Task: estimate the DFT-PBEsol result for an Ir-for-Nb substitution (Ir_{Nb}) in sulvanite-type copper niobium sulfide (on 1 of 4 sublattice sites).
Answer: lattice constant a 5.428 Å, mean distance from the doped site to its 4 nearest neighbours 2.248 Å and change in volume per atom 0.354 %

Q: What does DFT (LDA) give for the (11-20) lithium niobite surface (P6_3/mmc) (film thickness 7.3 Å)?
A: The ionization energy is 3.37 eV.

Q: What does DFT-PBE give for the (010) surface of Hf2TiCN2 (Imm2) (4.5 Å film)?
A: The surface energy is 1.58 J/m2.

Experiment gives HfB2 (P6/mmm) a formation enthalpy of -80 kcal/mol (298 K).
Task: estimate the DFT (LDA) result for AlB2-type HfB2 (P6/mmm) (remark: doubtful: it includes the strain energy of another functional's geometry).
Answer: formation energy -1.09 eV/atom

Q: What does DFT-PBEsol give for Ga3SbS4 (I4/mmm)?
A: The volume is 19.2 Å³/atom.

Q: What does DFT-PBEsol give for the (11-20) Al2AsSb surface (P3m1) (film thickness 4.2 Å)?
A: The ionization energy is 5.48 eV.

In experiments on Si (Fd-3m), the volume is 20.02 Å³/atom (298 K, diffraction).
Task: estimate the DFT-PBE result for c-elemental silicon.
Answer: volume 20.4 Å³/atom

Task: estimate the PBE+D3(BJ) result for Cd2MgZnSn4O12 (R3).
Answer: volume 12.6 Å³/atom

Q: What does r²SCAN+D3(BJ) give for a two-dimensional structure of zinc diiodide (P4_2/nmc) (2-layer stack)?
A: The electron affinity is 3.14 eV.

Q: What does PET-MAD-S 1.6 (machine-learned potential) give for a neutral S vacancy in PbHgSTe (R3m) (32-atom cell, from the pure elements)?
A: The formation energy is 0.75 eV.

Task: estimate the HSE06@PBE result for a two-dimensional structure of Sb4Se5S (Pmn2_1) (2-layer stack).
Answer: calculated smallest direct gap 1.478 eV

Task: estimate the DFT-r2SCAN result for the (11-20) Na6SbBi surface (P-6m2) (film thickness 13.6 Å).
Answer: calculated smallest direct gap 0.371 eV